Formula & Symmetry & Case & Theory & Remark & Result & expt. \\
\hline
rhombohedral MgSiN2 & R3m & (0001) in-plane biaxial strain of -3% & AM05 & doubtful & hole conductivity effective mass (directional harmonic mean) 0.841 m_0 & - \\
tetragonal Li2SrTa2O7 & I4/mmm & -1.5% axial strain in the [001] direction & PET-OMAD-S+D3(BJ) (machine-learned potential) & - & atomic volume 11.2 Å^3/atom & unstrained Li2SrTa2O7 (I4/mmm): volume = 11.83 Å³/atom (diffraction) \\
trigonal La2YScO6 & P3m1 & - & MACE-MPA-0 (machine-learned potential) & - & atomic volume 14.7 Å^3/atom & - \\
tetragonal Ru2Ir2Cu3Al7 & P4mm & (100) in-plane biaxial strain of -2.4% & PBE & - & lattice parameter c 20.25 Å; mass density 8.687 g cm⁻³; average distance from each atom to its closest neighbor 2.554 Å; shortest Ir–X distance (X in the first shell) 2.548 Å; maximum first-shell Ir–neighbour separation r_max 3.094 Å; (100) out-of-plane strain 2.483 % & - \\